[hybrid DFT (HSE06)] gamma-MoC (space group P-6m2), Mg substituting for Mo, 1 in 18: ΔE_sub = 4.1 eV
[r²SCAN+rVV10] Co₃NiCu₂ (space group Pm): density of electronic states g(E) within roughly 0.4 eV on either side of the Fermi level = 0.816 states/eV per atom, spin polarization near the Fermi level = -66.42 %, highest spin moment of any atom = 2.002 μ_B
[vdW-DF2] Zr3NbC2N2 (space group R-3m): density of electronic states g(E) within roughly 0.4 eV on either side of the Fermi level = 0.323 states/eV per atom
[hybrid DFT (HSE06)] Nb2MoW5 (space group Immm): density of electronic states g(E) within roughly 0.4 eV on either side of the Fermi level = 0.333 states/eV per atom, energy of mixing ΔE_mix (reference states: NbMo₃ and NbW₃, both in space group Immm) = 11.05 meV/atom
[r²SCAN+SOC] RuPt₅ (space group P4/mmm): average volume per atom = 15 Å³/atom
[hybrid DFT (HSE06)] GeSi₅ (001) surface (space group P2/c), 16.4 Å slab, dangling bonds saturated with H (remark: doubtful: the cell's symmetry or starting geometry may have kept it from a lower structure): E_vac − E_CBM = 3.7 eV
[PET-OMat-S (machine-learned potential)] BaTiNiAs₂ (100) surface (space group I4̄m2), film thickness 6.0 Å: surface energy γ = 1.1 J/m^2
[PET-OMat-S (machine-learned potential)] Fe₉Al₈In₄ (space group P1): bulk modulus = 113 GPa
[hybrid DFT (HSE06)] GaAl7As4Sb4 (space group R3m), S substituting for Sb (site 2 of 4), 1 in 12 (remark: doubtful: it includes the strain energy of another functional's geometry): ΔE_sub = 0.2 eV
[DFT (r2SCAN)] Sc₄Zn₃Si (101̄0) surface (space group R3̄m), film thickness 4.0 Å: work function φ = 3.5 eV
[AM05] α-tin monosulfide, Re replacing Sn, sublattice concentration 1/16: net spin magnetic moment per cell = 1.001 μ_B, highest spin moment of any atom = 0.783 μ_B
[DFT (PBEsol)] In₂Ga₂P₃As (space group Amm2), Al_In, 1/8 substitution: ΔE_sub = -0.7 eV
[RPA@r²SCAN] Li₂Hf₃ZrN₆ (space group Cm): E_f = -1.6 eV per atom
[DFT (r2SCAN)] YAgSn₂S₄ (space group P2/m): average volume per atom = 23 Å³/atom
[DFT (PBEsol)] TbTi2Ga4 (space group I4/mmm), (101) surface, 12.6 Å film: total magnetic moment per atom = 0.9 μB/atom
[DFT (r2SCAN)] Ti₄VAl₂C₃ (space group R3m), Si_C (site 2 of 3), 1/12 substitution: a = 3.068 Å, lattice constant c = 48.12 Å, avg. dopant–NN distance (6 neighbors) = 2.304 Å, change in cell volume per atom = 2.770 %
[hybrid DFT (HSE06)] La₃AgO₆ (space group P2/m): average volume per atom = 15 Å³/atom
[DFT-LDA] USb2 (space group P4/nmm): density of electronic states g(E) within roughly 0.4 eV on either side of the Fermi level = 2.207 states/eV per atom, highest spin moment of any atom = 1.664 μ_B [expt.: ordered moment = 1.9 μB (single crystal, for U, elastic neutron scattering)]
[DFT (PBEsol)] Sc₃PdGe₃ (space group C2/m): average volume per atom = 18 Å³/atom
[hybrid DFT (HSE06)] CaTiIr₂Ge (space group I4̄m2), V_Ti×, 25-site supercell: density of electronic states g(E) within roughly 0.4 eV on either side of the Fermi level = 0.445 states/eV per atom
[r²SCAN+D3(BJ)] TiVPtSe₆ (space group Cm), 2D form, 2 ML: cleavage energy = 0.4 J/m^2
[hybrid DFT (HSE06)] CaPdIn (space group P31m), Pt substituting for Pd (next to 3 Ca and 6 In), 1 in 9: ΔE_sub = -0.3 eV
[r²SCAN+rVV10] Ta₃ReSe₈ (space group Imm2), V_Se× (site 1 of 4), 24-atom cell, chemical potentials of the pure elements: defect formation enthalpy ΔHf = 3.4 eV
[DFT (PBEsol)] Heusler MnCo2Si (space group Fm-3m), Ta substituting for Mn, 1 in 8: net spin magnetic moment per cell = 37.97 μ_B, highest spin moment of any atom = 3.034 μ_B
[hybrid DFT (HSE06)] LaRhNiSnAs (101) surface (space group P4/nmm), film thickness 11.9 Å: density of electronic states g(E) within roughly 0.2 eV on either side of the Fermi level = 0.451 states/eV per atom
[DFT (r2SCAN)] TiRhP (101̄0) surface (space group P6̄2m), film thickness 5.4 Å (remark: doubtful: the gap is so narrow that the bands may be crossed or inverted): computed Eg (direct) = 0.025 eV
[SevenNet-0 (machine-learned potential)] V₄Cr (space group R3̄m): C11 = 207.0 GPa, C12 = 241.7 GPa, C13 = 185.1 GPa, C33 = 242.8 GPa, C44 = 9.87 GPa
[hybrid DFT (HSE06)] CdZn2SSe2 (space group C222): computed energy gap = 1.3 eV
[DFT (r2SCAN)] TaV₂N (010) surface (space group C2/m), film thickness 8.7 Å: computed energy gap = 0.0 eV
[hybrid DFT (HSE06)] CdHgZn₅Te₇ (space group R3m), Hg_Zn× (site 1 of 5), 42-site supercell: computed max. energy gap near EF = 1.287 eV, computed energy gap between occupied and unoccupied states = 1.287 eV
[DFT (r2SCAN)] BaRuIrAs₂, thin (100)-oriented layer, ca. 8 Å thick, outermost ruthenium exchanged for copper: density of electronic states g(E) within roughly 0.2 eV on either side of the Fermi level = 0.351 states/eV per atom
[r²SCAN+SOC] CuBiSF₂ (110) surface (space group Cmcm), film thickness 14.7 Å: E_vac − E_CBM = 3.7 eV